Calculated properties

Crystal	Space group	Case	Method	Remark	Highest zone-center phonon frequency [cm-1]	expt.
Al2PAs	R-3m	+2.4% biaxial strain in the (0001) plane, other dimensions held	GGA-PBEsol	without LO-TO splitting	329	-
intermetallic Ca3AgIn2	P4/mmm, no. 123	-	GGA-PBEsol	without LO-TO splitting	178	-
Ca4HfGe3O12	P-1, no. 2	-	r2SCAN meta-GGA	without LO-TO splitting	845	-
Na2MnSnI6 (sodium manganese tin iodide)	R3, no. 146	-	HSE06 hybrid DFT	without LO-TO splitting	143	-
In2ZnHfN4 (indium zinc hafnium nitride)	Pm, no. 6	-	MACE-MPA-0 (machine-learned potential)	without LO-TO splitting	643	-
ordered Mg0.25Cd0.75Te0.75S0.25	Cm, no. 8	-	r2SCAN meta-GGA	without LO-TO splitting	320	-
Sr2Cr2OSe2F2	I4/mmm	at 12 GPa	r2SCAN meta-GGA	without LO-TO splitting	527	-
intermetallic Sc3Ir2Zn	P4/mmm, no. 123	-	HSE06 hybrid DFT	without LO-TO splitting	339	-
Li2HfCl6 (lithium hexachlorohafnate)	R-3, no. 148	-2% uniaxial strain along [11-20]	rVV10	without LO-TO splitting	322	-
Cu2CdSiS2Te2	C2	+2% uniaxial strain along [001], other dimensions held	GGA-PBEsol	without LO-TO splitting	446	-
MgZr3	Pmmn	-	SevenNet-l3i5 (machine-learned potential)	without LO-TO splitting	235	-
Ga2Al2BAs5	R3m, no. 160	+1.5% biaxial strain in the (10-10) plane, other dimensions held	GGA-PBEsol	without LO-TO splitting	605	-
VSiSb	P4/nmm, no. 129	-	PET-MAD-S 1.6 (machine-learned potential)	without LO-TO splitting	390	-
CsAlSe3 (cesium aluminum selenide)	Cc, no. 9	-	AM05	without LO-TO splitting	400	-
CuIrSiS4	Imma, no. 74	-	PET-OMat-S (machine-learned potential)	without LO-TO splitting	441	-
ordered CdSe0.5Te0.5	Pmm2, no. 25	-	GGA-PBEsol	without LO-TO splitting	182	-
Y3AlAs4 (yttrium aluminum arsenide)	R3m, no. 160	-	SevenNet-0 (machine-learned potential)	without LO-TO splitting	272	-
BaAg2SiSe4	I-42m	-	GGA-PBEsol	without LO-TO splitting	403	-
intermetallic NbPt3	Pm-3m, no. 221	+1% biaxial strain in the (001) plane, other dimensions held	r2SCAN meta-GGA	without LO-TO splitting	155	-
intermetallic HfCuNi3Zn	R3m, no. 160	-	r2SCAN meta-GGA	without LO-TO splitting	388	-
CaBi2O6 (calcium bismuth oxide)	P-31m, no. 162	-	BLYP+D3(BJ)	doubtful: it relaxed to a cell whose proportions differ from the given one's by over 8%; without LO-TO splitting	528	-
antiperovskite Ca3SnO	-	-4.5% uniaxial strain along [111]	CHGNet 0.3.0 (machine-learned potential)	without LO-TO splitting	178	-
ordered In0.5Ga0.5S0.5Te0.5	P-3m1, no. 164	-1.5% biaxial strain in the (0001) plane	BEEF-vdW	without LO-TO splitting	266	-
Hg2Cd2Se3Te	Pm	-0.75% biaxial strain in the (100) plane	Stillinger-Weber (force field)	without LO-TO splitting	241	-
tetragonal potassium metaniobate	-	-	GGA-PBEsol	without LO-TO splitting	587	KNbO3 (orthorhombic perovskite, Amm2): highest zone-centre phonon 600 cm⁻¹ (ceramic, 300 K, Raman)
Pb2TiNbO6 (lead titanium niobium oxide)	P4/mmm, no. 123	+1% biaxial strain in the (001) plane	r2SCAN meta-GGA	without LO-TO splitting	636	-
CaGeO3 perovskite	Pnma	-	GGA-PBEsol	without LO-TO splitting	751	-
intermetallic CaAg2In	Fm-3m, no. 225	at 1.5 GPa	PET-MAD-S 1.6 (machine-learned potential)	without LO-TO splitting	206	-
GaBiS4	Cmmm	-	r2SCAN meta-GGA	without LO-TO splitting	306	-
Sr2CaSb2 (strontium calcium antimonide)	Cmc21, no. 36	-	PET-OMat-S (machine-learned potential)	without LO-TO splitting	211	-
MgScAu2Si2 (magnesium scandium gold silicide)	P-6m2, no. 187	-	HSE06 hybrid DFT	without LO-TO splitting	338	-
LiAg2Si (lithium silver silicide)	Fm-3m, no. 225	-	HSE12s+SOC	without LO-TO splitting	333	-